Simulation summary

Compound & Symmetry & lab value & Functional & Calculated band gap [eV] \\
\hline
alpha-CsSb & - & band gap = 0.8 eV & DFT (r2SCAN) & 0.81 \\
hexagonal Os$_{3}$RuY$_{2}$ & P6$_{3}$/mmc, hexagonal & - & DFT (r2SCAN) & 0.00 \\
B1 MgS & - & - & hybrid DFT (HSE06) & 3.82 \\
rhombohedral InSe$_{2}$Y & R-3m, rhombohedral & - & DD-RSH-CAM with spin-orbit coupling & 1.23 \\
hexagonal GaSi$_{2}$Y$_{6}$ & P-62m, hexagonal & - & DFT (PBEsol) & 0.00 \\
cubic LiOsSc$_{2}$ & Fm-3m, cubic & - & DFT (r2SCAN) & 0.00 \\
cubic Al$_{4}$AsBi$_{3}$ & P-43m, cubic & - & hybrid DFT (HSE06) & 0.63 \\
monoclinic Hf$_{2}$Sb$_{3}$Te & P2$_{1}$/m, monoclinic & - & r²SCAN+rVV10 & 0.00 \\
defect chalcopyrite Ga$_{2}$S$_{4}$Zn & - & - & HSE06+D3 & 3.69 \\
rhombohedral CCdN$_{2}$ & R-3m, rhombohedral & - & hybrid DFT (HSE06) & 3.65 \\
monoclinic As$_{2}$Ge$_{3}$P & C2/m, monoclinic & - & hybrid DFT (HSE06) & 0.99 \\
rhombohedral Mg$_{5}$S$_{4}$Se & R-3m, rhombohedral & - & hybrid DFT (HSE06) & 2.95 \\
orthorhombic La$_{2}$O$_{5}$Sn & Pnma, orthorhombic & - & hybrid DFT (HSE06) & 4.62 \\
L21 MgNi$_{2}$Sn & - & - & DFT (r2SCAN) & 0.00 \\
hexagonal AlGa$_{3}$U$_{2}$ & P-6m2, hexagonal & - & DFT (r2SCAN) & 0.00 \\
hexagonal MoN$_{2}$Zn & P6$_{3}$mc, hexagonal & - & r²SCANh & 0.56 \\
Pt5Cu2Ge & Cmmm & - & DFT (r2SCAN) & 0.00 \\
rhombohedral AlPSeZn & R3m, rhombohedral & - & hybrid DFT (HSE06) & 2.91 \\
cubic InIrSc$_{2}$ & Fm-3m, cubic & - & DFT (r2SCAN) & 0.00 \\
moganite (O$_{2}$Si) & - & O2Si (phase not stated): band gap = 9.0 eV (300 K) & hybrid DFT (HSE06) & 7.77 \\
HgCd4S5 & R3m & - & evGW0 & 1.73 \\
rhombohedral Fe$_{3}$GaN & R-3m, rhombohedral & - & DFT (r2SCAN) & 0.00 \\
orthorhombic O$_{4}$Pb$_{3}$ & Pbam, orthorhombic & O4Pb3 (P42/mbc): band gap = 2.1 eV (n-type) & hybrid DFT (HSE06) & 1.87 \\
rocksalt BaO & - & band gap = 4.0 eV (rocksalt) & r²SCAN0 & 4.23 \\
Ga2Te3 & Cc & Ga2Te3 (F-43m): band gap = 1.3 eV & hybrid DFT (HSE06) & 1.36 \\
trigonal Li$_{3}$Nb$_{6}$O$_{11}$ & P-3m1, trigonal & - & DFT (r2SCAN) & 0.00 \\
BaSn2S3 & P21/m & - & hybrid DFT (HSE06) & 1.85 \\
BaRh2Si9 & C2/c & - & HSEsol & 0.34 \\
TiO(SO4) & Pnma & - & hybrid DFT (HSE06) & 3.71 \\
trirutile CoO$_{6}$Sb$_{2}$ & - & optical gap = 1.82 eV (powder, UV-visible spectroscopy) & DFT (r2SCAN) & 0.11 \\
orthorhombic FHHgO & P2$_{1}$2$_{1}$2$_{1}$, orthorhombic & - & hybrid DFT (HSE06) & 3.22 \\
Mg4CdTe5 & P3m1 & - & DD-RSH-CAM with spin-orbit coupling & 2.89 \\